DFT results

DFT-r2SCAN gives a (10-10)-oriented surface of WC-type molybdenum phosphide a γ_surf of 2.3 J/m². DFT-r2SCAN gives a (1 2 0)-oriented surface of orthorhombic ordered Zr0.5Ti0.5Si (Pmn21) (slab: large) an adsorption energy E_ads of Cl at the r2SCAN level of -1.627 eV. r²SCAN+rVV10 predicts that monoclinic ordered Sc3Te0.5Se1.5 (P21/m) has a total magnetic moment per atom of 0.0 μB per atom. r²SCAN+rVV10 predicts that monoclinic Ba4Sr3Zn (Cm) has a D_calc of 3.34 g/cm3 and an atomisation energy per atom of 2.07 eV per atom. r²SCAN+U gives trigonal cobalt antimonate (P-31m) a calculated band gap of 2.4 eV. As measured, CoSb2O6 (P42/mnm) has an optical gap of 1.82 eV (powder, UV-visible spectroscopy). r²SCANh gives rhombohedral ordered Cd0.125Zn0.875O2 (R-3) a formation energy from the elements of -0.9 eV per atom. DFT-r2SCAN gives triclinic Pt3Ti(SO4)4 (P1) a formation energy from the elements of -1.2 eV per atom. a search for surface states (r²SCAN) gives tetragonal ordered Mg0.5Cd0.5GeP2 (I-4) (remark: may differ on a face or cut of like energy) a calculated in-gap extent of unoccupied surface states below the bulk CBM of 0.70 eV, a calculated in-gap extent of occupied surface states above the bulk VBM of 0.00 eV and a calculated part of the energy gap E_g taken up by surface states of 0.70 eV. DFT-r2SCAN predicts that cubic ordered Ge0.125Si0.875 (I213) has a formation energy from the elements of 0.0 eV per atom. DFT-r2SCAN gives the (103) surface of BaMn2Ge2 (I4/mmm) a γ_surf of 0.8 J/m². r²SCAN+rVV10 predicts that Ga4BiAs3 (P-43m) has a formation energy from the elements of -0.3 eV per atom. DFT-r2SCAN predicts that BaSi6N8 (Imm2) has an incompressibility of 171 GPa.